Calculated properties

Ag2GaBO4 [I-4, No. 82] | r2SCAN | net magnetic moment: 0.00 μB per atom
RhPO4 (rhodium phosphate) [Pnma, No. 62] | r2SCAN | shear modulus: 82 GPa | Young's modulus: 206 GPa
TiNF (titanium nitride fluoride) [Pmmn, No. 59] | vdW-DF-cx | formation energy: -2.34 eV per atom
Cu5Sn4 [C2, No. 5], (20-1) slab | RPBE (remark: on the CuSn side of (20−1), next to Cu) | barrier to splitting gaseous H2 in RPBE: 0.99 eV | transition-state energy for splitting H2 in RPBE: 0.99 eV | energy of H2's fragments side by side in RPBE: 0.59 eV
Na2HgCl4 [Fd-3m] | r2SCAN+rVV10 | density-of-states mass of the electrons: 0.42 mₑ | density-of-states mass of the holes: 6.23 mₑ | electrons' least distance to the next band, among the states near their edge: 0.44 eV | electron mass in the lightest direction: 0.43 mₑ | electron mass in the heaviest direction: 0.43 mₑ | distance from the electrons' edge to the other spin's: 0.00 eV
ScNi4Si [P63/mmc, No. 194], (10-13) slab, without spin polarization | r2SCAN | surface energy: 2.04 J/m²
Cs4PtSn9 [I4mm, No. 107] | r2SCAN+rVV10 | mean surface energy of the equilibrium shape: 0.18 J/m² | flatness of the equilibrium shape: 1
OsTeSe [P213] | r2SCAN+rVV10 | calculated band gap: 0.16 eV
Cd4B6O13 [I-43m, No. 217] | r2SCAN | hole self-trapping energy: 0.72 eV | depth of the self-trapped hole's level: 1.88 eV
CrMn7Si2B3 [Pmmn, No. 59] | r2SCAN | calculated band gap: 0.00 eV
LiVO2 [C2/m] | r2SCAN+U | net magnetic moment: 0.00 μB per atom
NaAl3As2Te2 [P-4m2, No. 115] | r2SCAN+rVV10 | volume: 27.8 Å³ per atom
TiTaC2 [I41/amd, No. 141] | revTPSS | volume: 10.6 Å³ per atom
K3YIr6O19 [R3, No. 146] | r2SCAN | density: 6.84 g/cm³ | energy above competing phases: 58 meV/atom | cohesive energy: 4.80 eV/atom | states at Fermi level: 0.31 per eV per atom
RaMn4FeGe2Sb [P4/mmm, No. 123] | r2SCAN | volume: 20.6 Å³ per atom
Ir4GaGe4 [P-4c2, No. 116] | r2SCAN | volume: 16.4 Å³ per atom
ordered Mg0.25Hg0.75S [P-43m, No. 215] | a fit to the RPA's screening (on r2SCAN's bands) | inverse range of the screening: 1.20 Å⁻¹
PdPt3Sc4O14 [R-3m, No. 166] | r2SCAN | volume: 10.8 Å³ per atom
LaLu3Pa4O16 [P-4m2, No. 115] | HSE06 | net magnetic moment: 0.00 μB per atom
Li6Rh4Pt8Ge3Si3 [C2/m, No. 12] | r2SCAN | net magnetic moment: 0.00 μB per atom
CaTaN2 [Fd-3m], compare: mixture | LDA | volume in LDA: 11.50 Å³ per atom | formation energy in LDA: -1.613 eV per atom [experiment: CaTaN2 (R-3m): formation enthalpy -643.7 kJ/mol (powder, high-temperature oxide melt drop solution calorimetry)]
AgPH2 [P3121, No. 152] | r2SCAN | formation energy: 0.04 eV per atom
Ti5Ga2C3 [R-3m] | r2SCAN | shear modulus: 129 GPa | Young's modulus: 306 GPa
ordered GaAs0.5P0.5 [Pmc21, No. 26] | r2SCAN+rVV10 | bulk modulus: 82 GPa
InNbN2 [P63/mmc, No. 194] | HSEsol | calculated band gap: 0.65 eV
NbO2(NO3) [C2/c, No. 15] | rev-vdW-DF2 | net magnetic moment: 0.00 μB per atom
Cd(OH)F [P63mc] | HSE06 | calculated least direct gap: 3.89 eV
BaCu16Hg7Ge8S32 [P-42m, No. 111] | r2SCANh | formation energy: -0.47 eV per atom
NiIrGe2 [Pmc21, No. 26], (110) slab | RPA, on RPBE's structures | adsorption energy of H in the RPA: -0.31 eV
Bi2Ge3Se6 [R3m] | r2SCAN+D4 | calculated band gap: 0.00 eV
ScTi2Al3 [Cmmm, No. 65], (131) slab | PBEsol | surface energy: 1.66 J/m²
Co15Ni2Sn [P4/mmm, No. 123] | r2SCAN | bulk modulus: 202 GPa